Calculated properties

With r2SCAN meta-GGA, we obtain for trigonal ordered CdSe0.5Te0.5 [P3m1] a lattice parameter along the a axis of 4.490 Å, a unit cell dimension c of 14.66 Å, a crystal density of 5.600 g cm⁻³ and an average nearest-neighbor distance of 2.718 Å.
With r2SCAN meta-GGA, we obtain for RbGaCl3 [C2/m] a total (electronic + ionic) dielectric constant of 5.
Calculations on tetragonal ordered Ba0.5Ca0.5WO4 [I-4] with vdW-DF3-opt2 (remark: doubtful) yield a hole effective mass (harmonic mean over directions) of 2.386 m_e.
Calculations on tetragonal LuSb2O4Cl [P4/mmm] (+2.4% biaxial strain in the (100) plane) with r2SCAN meta-GGA (remark: without LO-TO splitting) yield a maximum zone-center phonon frequency (no LO-TO splitting) of 568 1/cm.
With r2SCAN meta-GGA, we obtain for orthorhombic CN [Pnnm] a maximum distance from N to its first-shell neighbors of 1.482 Å.
With DFT-LDA, we obtain for Hg3S2Se [R3m] a volume of 26 Å^3/atom.
With HSEsol+SOC, we obtain for orthorhombic Ba2Mn2FeCoP4 [C222] a calculated band-gap energy of 0.0 eV.
With vdW-DF2, we obtain for rhombohedral NaIrSSe [R3m] an electron band mass of 0.29 m_e.
With HISS+SOC, we obtain for orthorhombic Ge2MgSe2Te [Immm] a calculated lowest direct bandgap of 1.445 eV.
With DFT (PBEsol), we obtain for tetragonal LaCo2GeSi [I4mm] a room-temperature resistivity of 19 μΩ cm.
With HSE06 hybrid DFT, we obtain for monoclinic ordered ZrTa0.5Nb0.5O4F [P2] (+1.5% biaxial strain in the (001) plane) a volume of 13 Å^3/atom.
With DFT-LDA, we obtain for cubic CsK3AuCl3 [Pm-3m] (-3% biaxial strain in the (111) plane) a volume of 32 Å^3/atom.
Calculations on tetragonal VPdNi2Ge2 [P4mm] with HSE06 hybrid DFT yield a calculated band-gap energy of 0.0 eV.
Calculations on InGaPAs [P3m1] (-0.8% biaxial strain in the (10-10) plane) with PET-OMAD-S (machine-learned potential) yield an E(ε) − E(0) of 1.185 meV atom⁻¹ and an average in-plane stress (tensile positive) of -0.997 GPa.
Calculations on tetragonal Cd2Zr2Zn [I4/mmm] with DFT (PBEsol) yield a heat of formation of -0.2 eV/atom.
Calculations on orthorhombic Zr4CN [Cmmm] (-1% biaxial strain in the (010) plane) with TM yield a volume of 16 Å^3/atom.
With PET-MAD-S 1.6 (machine-learned potential), we obtain for Ti2ZnN MAX phase (-1% biaxial strain in the (0001) plane) (remark: without LO-TO splitting) a maximum zone-center phonon frequency (no LO-TO splitting) of 633 1/cm.
Calculations on Ti2NbN3 [Immm] with HSE06 hybrid DFT yield a bulk elastic modulus of 324 GPa.
Calculations on β-Sn [I41/amd] (+2% biaxial strain in the (110) plane) with DFT (PBEsol) (remark: without LO-TO splitting) yield a maximum zone-center phonon frequency (no LO-TO splitting) of 128 1/cm. Experiment gives unstrained Sn (beta-Sn, body-centred tetragonal, I41/amd) a highest zone-centre phonon of 125.1 cm⁻¹ (300 K, Raman scattering).
With DFT (PBEsol), we obtain for tetragonal Ga2SiTe [I-42d] (remark: doubtful) an electron band mass of 0.16 m_e.
Calculations on rhombohedral ordered In0.8Ga0.2P0.6Sb0.4 [R3m] (+0.8% biaxial strain in the (11-20) plane) with PET-OMAD-S (machine-learned potential) (remark: without LO-TO splitting) yield a maximum zone-center phonon frequency (no LO-TO splitting) of 309 1/cm.
With r2SCAN meta-GGA, we obtain for trigonal CsNaCdS2 [P3m1] a Tr(κL)/3 at 300 K of 1.661 W m-1 K-1, a lattice contribution to the thermal conductivity normal to the c axis at 300 K of 1.689 W m-1 K-1, a lattice thermal conductivity in the c direction at 300 K of 1.607 W m-1 K-1 and a direction-averaged lattice contribution to the thermal conductivity at 300 K with every element isotopically pure of 1.665 W m-1 K-1.
With r2SCAN meta-GGA, we obtain for monoclinic LiO2Cl [C2/c] a total (electronic + ionic) dielectric constant of 8.
With RPA@r²SCAN, we obtain for tetragonal NaNbO3 [P4mm] a heat of formation of -2.6 eV/atom. In the lab, NaNbO3 (Pbcm) shows a formation enthalpy of -1315.9 kJ/mol (298 K).
Calculations on Ba5Sb2OTe [P4/mmm] (on the lattice of Ba5Sb2OSe) with HSE06 hybrid DFT yield a calculated lowest direct bandgap of 1.049 eV.
With HSE06 hybrid DFT, we obtain for monoclinic Li2Ba2ZrSeS4 [C2/m] (remark: doubtful: it includes the strain energy of another functional's geometry) a mixing enthalpy with respect to C2/m Li2Ba2ZrS5 and C2/m Li2Ba2ZrSe5 of 4.252 meV atom⁻¹.
With r2SCAN meta-GGA, we obtain for In2Ga2S3Se [Cm] a hole effective mass (harmonic mean over directions) of 0.377 m_e.
With DFT (PBEsol), we obtain for Cs2SiP2 [Ibam] a lowest Γ-point phonon frequency excluding acoustic modes (imaginary reported as negative) of 38.80 1/cm, an orientationally averaged electronic relative permittivity εr,∞ of 5.854 and a directionally averaged long-wavelength refractive index of 2.419.
Calculations on tetragonal ordered Mg0.5Cd0.25Zn0.25O [I-42m] with MACE-MPA-0+D3(BJ) (machine-learned potential) yield a bulk elastic modulus of 112 GPa.
With DFT (PBEsol), we obtain for rock-salt HfN [Fm-3m] (+1.6% uniaxial strain along [111]) a ρ0λ within the basal plane of 6.687 10⁻¹⁶ Ω m², a c-axis resistivity scaling figure of merit (ρ0λ) of 6.533 10⁻¹⁶ Ω m², an E(ε) − E(0) of 2.663 meV atom⁻¹ and a uniaxial tensile stress (negative in compression) of 4.763 GPa.
Calculations on orthorhombic ordered Mg0.5Cd0.5S0.5Se0.5 [Pmm2] with r2SCAN meta-GGA yield a calculated band-gap energy of 2.2 eV.
Calculations on SrPdH6 [R-3m] (-2.25% uniaxial strain along [0001], other dimensions held) with r2SCAN meta-GGA yield an average nearest-neighbor distance of 1.747 Å, a distance from hydrogen to the closest atom in its first coordination shell of 1.616 Å and a maximum distance from H to its first-shell neighbors of 1.616 Å.